Computed values

SrCaCrTcO6 (No. 4) by r²SCAN => volume 11.5 Å³/atom
lead sulphide (PbS) (No. 189) by PBE => volume 49.2 Å³/atom; vs lab value: PbS (Fm-3m): volume = 25.91 Å³/atom (150 K, diffraction)
Y5Co3C8Cl2 (P1) by PBE => volume 15.5 Å³/atom
TlCuHg2Te4 (No. 82) by r²SCAN => volume 33.4 Å³/atom
BaAuAs (P63/mmc) by HSE06 => volume 27.5 Å³/atom
LiBiS2 (No. 156) by PBE => volume 23.9 Å³/atom
KFe3O6·2H2O (No. 1) by r2SCAN+U => volume 10.2 Å³/atom
LiNiFe4O8 (No. 160) by r2SCAN+U => volume 10.2 Å³/atom